Crystal & Symmetry & System & Theory & Remark & Result & expt. \\
\hline
spinel Co2SiO4 & - & - & DFT (PBE) & - & V/N 9.7 Å3/atom & Co2SiO4 (Pnma): volume 10.56 Å³/atom (300 K, diffraction) \\
Ga1 In3 P4 & P3m1 & - & DFT (r2SCAN) & - & V/N 24.4 Å3/atom & - \\
GaAlN2 & Pmc21 & -3% uniaxial strain along [010] & DFT (PBEsol) & - & orientationally averaged effective hole mass (harmonic average) 0.642 m_0; E_strain 9.178 meV atom⁻¹; uniaxial tensile stress (negative in compression) -8.829 GPa & - \\
Co8 Pd1 Ru1 & P2/m & -2% (010) biaxial strain & DFT (PBEsol) & - & V/N 10.9 Å3/atom & - \\
Ag1 Cd1 & Pm-3m & - & DFT (LDA) & - & V/N 17.7 Å3/atom & volume 18.46 Å³/atom (diffraction) \\
Cd2 Cl1 P1 & P3m1 & - & DFT (r2SCAN) & - & ΔEf -0.48 eV/atom & - \\
In2GaAlO6 & P-6m2 & - & DFT (PBEsol) & - & V/N 11.5 Å3/atom & - \\
Ge1 Si11 & Cm & +1.2% (001) biaxial strain & PET-MAD-S 1.6 (machine-learned potential) & - & E_strain 2.998 meV atom⁻¹; avg. in-plane stress (+ = tension) 1.948 GPa & - \\
Cu1 F8 Ni1 Rb4 & I4/mcm & - & DFT (r2SCAN) & - & largest on-site spin moment 1.780 μ_B & - \\
B2 Co1 Fe1 & Pmn21 & - & PET-OMat-S (machine-learned potential) & without LO-TO splitting & highest Γ-point phonon frequency 731 cm-1 & - \\
InAl3C3 & P-6m2 & +1.5% uniaxial strain along [1-100], other dimensions held & DFT (PBE) & - & calculated bandgap energy 0.00 eV & - \\
Bi2 Te3 & - & 2D sheet & DFT (PBEsol) & - & a-axis length 4.337 Å; mean nearest-neighbor separation 3.076 Å; out-of-plane distance between the outermost atoms 7.507 Å & - \\
CsRbTiBr3I3 & C2 & - & PET-OMAD-S (machine-learned potential) & - & wavenumber of the lowest-lying optical phonon at the Brillouin zone centre (negative if imaginary) 11.80 cm-1 & - \\
CoS & P63/mmc & at 2 GPa & DFT (PBEsol) & doubtful & Fermi-surface average of vF 3.007 10⁵ m/s & - \\
MgTe & P63mc & at 1.5 GPa & HSE06@PBE & - & calculated bandgap energy 3.30 eV & MgTe (phase not stated) at ambient pressure: band gap 3.6 eV \\
WC-type NbN & P-6m2 & at 10 GPa & DFT (PBE) & - & V/N 10.6 Å3/atom & NbN (P-6m2) at ambient pressure: volume 10.44 Å³/atom (diffraction) \\